Hf2O5Sc2Se2 (I4/mmm) by r²SCAN+D3(BJ) (remark: without LO-TO splitting) → highest phonon wavenumber at q = 0 (without LO–TO splitting) 862 cm-1
WVC2 (R-3m), on the lattice of WTiC2 by HISS+SOC → electronic density of states near the Fermi level (within about 0.2 eV) 0.425 states/eV per atom, mean carrier speed at the Fermi energy 7.123 10⁵ m/s
Bi2CaMg2N6Zn (P1) by DFT (LDA) (remark: doubtful: the gap is so narrow that the bands may be inverted) → average electron effective mass 0.08 m0
Ge3N4O2Ti (P1) by DFT-r2SCAN → static dielectric constant 8.0
CaLaNiRh (Amm2) by PET-OMat-S (machine-learned potential) → lowest q = 0 optical phonon frequency ν_opt (minus sign if imaginary) 78.47 cm-1
Al3Mn2 (I4/mmm) by PET-OMat-S (machine-learned potential) → volume per atom 13.1 Å3/atom
Cl6HfLi2 (P-31m) by r²SCAN+D3(BJ) → lowest q = 0 optical phonon frequency ν_opt (minus sign if imaginary) 89.25 cm-1
Hf2SeTe3 (Cm) by r²SCAN+D3(BJ) → average bond length from Se to its 3 closest atoms 2.669 angstrom, average bond length from Te to its 3 closest atoms 2.881 angstrom
AlGa6Sb7 (R3m) by DFT-r2SCAN → average electron effective mass 0.03 m0
CoNb2 (I4/mcm) by PET-OMat-S (machine-learned potential) → heat of formation -0.15 eV/atom
AuI2K3 (I4/mmm) by DFT-r2SCAN (remark: without LO-TO splitting) → highest phonon wavenumber at q = 0 (without LO–TO splitting) 122 cm-1
F6FeNb (Fm-3m), -1% isotropic strain within the (001) plane by PET-OMat-S (machine-learned potential) → volume per atom 16.8 Å3/atom [expt.: unstrained F6FeNb (R-3): volume = 14.92 Å³/atom (diffraction)]
GePdTi (P-62m) by rev-vdW-DF2 → electronic density of states near the Fermi level (within about 0.2 eV) 0.555 states/eV per atom
MoNi3 (P63/mmc) by optB86b-vdW (remark: doubtful: it includes the strain energy of another functional's geometry) → heat of formation -0.05 eV/atom
SrCuAgGeS3Se (P1), at 2 GPa by DFT-HSE06 (remark: doubtful: this method may have relaxed the cell to another structure than the given one) → lowest q = 0 optical phonon frequency ν_opt (minus sign if imaginary) 25.22 cm-1
PdNiCuGa (I-4m2) by MACE-MPA-0 (machine-learned potential) → C44 78.42 GPa, polycrystalline Poisson's ratio ν (Hill average) 0.358, isotropic aggregate VP 4.822 km/s, transverse wave speed cT in a polycrystalline solid 2.270 km/s, Debye temperature from elastic wave velocities 323.2 K
Zr3V2Zn (P4/mmm), on the lattice of Zr3Ti2Zn by r²SCAN+D3(BJ)-ATM → computed band-gap energy 0.00 eV
kesterite-type Cu2S4SnZn, +3% [001] uniaxial strain by HSE12s → lowest q = 0 optical phonon frequency ν_opt (minus sign if imaginary) 76.31 cm-1
Cd4MgTe5 (R3m), +2.25% [1-100] uniaxial strain by SG4 → volume per atom 34.3 Å3/atom
CsKAsH (P3m1), on the lattice of CsKPH by DFT-PBEsol (remark: without LO-TO splitting) → highest phonon wavenumber at q = 0 (without LO–TO splitting) 1869 cm-1
O5Pd2Y2 (P42/m) by SevenNet-0 (machine-learned potential) → GH 38.66 GPa, Young's modulus (Voigt–Reuss–Hill average) 105.3 GPa, C11 176.8 GPa, C12 93.65 GPa, C13 92.31 GPa, C33 251.4 GPa
MgO3Si (C2/m), +0.8% isotropic strain within the (001) plane by DFT-r2SCAN → lattice parameter a 12.60 angstrom, b 2.914 angstrom, length of lattice vector c 5.578 angstrom, ρ_calc 3.311 g/cm3, average nearest-neighbor distance 1.699 angstrom, minimum first-shell coordination distance d_min of O 1.592 angstrom [expt.: unstrained MgO3Si (phase not stated): density = 3.192 g/cm³ (298 K, monoclinic crystals)]
Hf2SnS2Se4 (P3m1), +2% uniaxial strain along [11-20] by r²SCAN+D3(BJ) → lowest q = 0 optical phonon frequency ν_opt (minus sign if imaginary) 16.99 cm-1
AlRh2Ta (I4/mmm) by DFT-PBEsol → C13 195.6 GPa, C33 356.3 GPa, C44 84.09 GPa, direction-averaged Drude plasma frequency 3.712 eV, ab-plane unscreened plasma frequency 3.055 eV, c-axis Drude plasma frequency 4.762 eV